DFT results

The (001) face of Lu2Te4O11 (C2/c) was studied in DFT (r2SCAN), where its semilocal electron affinity χ = E_vac − EC equals 1.75 eV and its IE (semilocal DFT) equals 5.62 eV.
Within r2SCAN, against HSE06's band edges, an interstitial selenium atom in Al2YN3 (Cmc2_1) is found to have a donor energy level below the bottom of the conduction band of 2.28 eV, an acceptor ionization energy ΔEA from the valence band edge of 3.17 eV and a deepest defect level measured from the nearest band edge of 1.11 eV.
Within hybrid DFT (HSE06), Cd5ZnO6 (C2/m) is found to have a theoretical smallest direct band-gap energy Eg,dir of 1.07 eV.
The (10-14) face of MgSnB2O6 (R-3) was studied in r2SCAN+rVV10, where its ionization potential (IP) equals 7.16 eV.
Measurements on SnCa2S4 (Pnma) find a density of 2.9256 g/cm³ (orthorhombic, calculated from X-ray cell). Within DFT (r2SCAN), SnCa2S4 (Pnma) is found to have a D_calc of 2.89 g/cc, an energy above the convex hull of competing phases of 1 meV per atom and an atomisation energy per atom of 4.36 eV per atom.
Within hybrid DFT (HSE06), ZnCdSi2P4 (I-4) is found to have a theoretical smallest direct band-gap energy Eg,dir of 2.13 eV and a theoretical E_gap with SO coupling of 2.12 eV.
schreibersite (NiFe2P) was studied in DFT (r2SCAN), where its theoretical Eg equals 0.00 eV.
GaLi5Ge2O8 (P2_1) (elements: metals) was studied in DFT (r2SCAN), where its minimum swap energy ΔE_swap over pairs of unlike atoms equals -0.96 eV.
TiZn16Ge8Si7N32 (P1) was studied in r2SCANh, where its theoretical E_gap with SO coupling equals 4.04 eV, its D_calc equals 5.55 g/cc and its energy above the convex hull of competing phases equals 9 meV per atom.
stillwellite-type strontium borophosphate was studied in DFT (r2SCAN), where its heat of formation equals -2.90 eV per atom.
Within DD-RSH-CAM with spin-orbit coupling, inverse spinel Zn2SnO4 (Imma) is found to have a theoretical Eg of 4.31 eV.
In the lab, ZnP2 (P43212) shows a smallest direct gap of 2.46 eV (at an unstated temperature). red zinc diphosphide was studied in hybrid DFT (HSE06), where its theoretical smallest direct band-gap energy Eg,dir equals 2.26 eV.
The (0001) face of Ni6MoHf (P-6m2) (NM calculation) was studied in DFT (r2SCAN), where its surface formation energy equals 2.27 J/m^2.
The (100) face of BiZnPt (F-43m) was studied in DFT (r2SCAN), where its surface formation energy equals 0.82 J/m^2.
Within DFT (r2SCAN), the (20-21) face of CrNbSi (P-62m) is found to have a surface formation energy of 2.29 J/m^2.
Within DFT (r2SCAN), TiP4O12 (Pbcn) (no spin) is found to have a heat of formation of -2.43 eV per atom.
Within hybrid DFT (HSE06), V3Mn2O8 (C2/m) is found to have a theoretical Eg of 1.97 eV.
InO (I4/mmm) was studied in DFT (r2SCAN), where its volume equals 18.2 Å³/atom.
When Ga2Y (P6/mmm) is measured, the formation enthalpy is -204.3 kJ/mol (powder, high-temperature direct synthesis calorimetry). Within DFT (r2SCAN), Ga2Y (P6/mmm) is found to have a heat of formation of -0.77 eV per atom.
Within DFT (r2SCAN), pyrite-type platinum diphosphide (Pa-3) is found to have a net magnetization of 0.00 μB/atom.
Within r2SCAN for the defects, against the other code's G0W0 band edges, ThTi2O6 (C2/m) is found to have a p-type doping limit above the G0W0 VBM of 2.00 eV and an E_CBM(G0W0) − EF at the n-type doping limit of -0.07 eV.
Within hybrid DFT (HSE06), CsHgNO3Br2 (P6_3/mmc) is found to have a theoretical smallest direct band-gap energy Eg,dir of 4.35 eV.
Sc5SiTe5 (Cm) was studied in DFT (r2SCAN), where its D_calc equals 5.06 g/cc, its energy above the convex hull of competing phases equals 40 meV per atom, its atomisation energy per atom equals 4.58 eV per atom and its electronic density of states at the Fermi level N(EF) equals 0.26 per eV per atom.
Within the study of adsorption in HSE06+D4 (starting from r2SCAN's structures), the (11-21) face of NiWP (P-62m) is found to have an E_ads(O) from HSE06+D4 of -1.43 eV.